AgIn (P-6m2)
functional: r2SCAN meta-GGA
remark: without LO-TO splitting
maximum zone-center phonon frequency (no LO-TO splitting): 150 cm^-1

CoAgSn8 (#21)
functional: DFT (PBE)
remark: without LO-TO splitting
maximum zone-center phonon frequency (no LO-TO splitting): 184 cm^-1

L12 NiPt3 (#221)
functional: SevenNet-0 (machine-learned potential)
remark: without LO-TO splitting
maximum zone-center phonon frequency (no LO-TO splitting): 182 cm^-1

CoPd3Si8 (R-3m)
functional: PET-OMat-S (machine-learned potential)
remark: doubtful: it relaxed to a cell whose proportions differ from the given one's by over 8%; without LO-TO splitting
maximum zone-center phonon frequency (no LO-TO splitting): 369 cm^-1

LaCuOS (#129), (001) in-plane biaxial strain of -2%
functional: DFT (PBEsol)
remark: without LO-TO splitting
maximum zone-center phonon frequency (no LO-TO splitting): 487 cm^-1

SiSn (#186)
functional: DFT (PBEsol)
remark: without LO-TO splitting
maximum zone-center phonon frequency (no LO-TO splitting): 343 cm^-1

AuCl (#138)
functional: MACE-MPA-0+D3(BJ) (machine-learned potential)
remark: without LO-TO splitting
maximum zone-center phonon frequency (no LO-TO splitting): 331 cm^-1

Ga5AlP6 (P3m1), +1% biaxial strain in the (0001) plane, other dimensions held
functional: DFT (PBE)
remark: without LO-TO splitting
maximum zone-center phonon frequency (no LO-TO splitting): 433 cm^-1

GaTe, sheet
functional: SCAN
remark: without LO-TO splitting
maximum zone-center phonon frequency (no LO-TO splitting): 290 cm^-1

TiSi2O6 (#21)
functional: DFT (PBE)
remark: without LO-TO splitting
maximum zone-center phonon frequency (no LO-TO splitting): 1130 cm^-1

rutile-type SiO2, -3.6% strain along the [110] axis, no transverse cell relaxation
functional: DFT (PBEsol)
remark: without LO-TO splitting
maximum zone-center phonon frequency (no LO-TO splitting): 990 cm^-1
experimental value: unstrained SiO2 (rutile (stishovite), P42/mnm): highest zone-centre phonon = 967 cm⁻¹ (Raman scattering)

wurtzite AlN (P63mc), +1% uniaxial strain along [1-100], other dimensions held
functional: DFT (PBEsol)
remark: without LO-TO splitting
maximum zone-center phonon frequency (no LO-TO splitting): 708 cm^-1
experimental value: AlN (F-43m): highest zone-centre phonon = 646 cm⁻¹ (film, infrared spectroscopic ellipsometry)